We ran PBEsol on orthorhombic MgZnSnO4 (Imma) (+3% biaxial strain parallel to (001)) and found that its electron band mass is 0.27 m_e.
When vacancy-ordered double perovskite cesium hexachlorotungstate(IV) is calculated with r2SCAN, the volume is 30.5 Å³ per atom. Experiment gives it a volume of 29.87 Å³/atom (293 K, diffraction).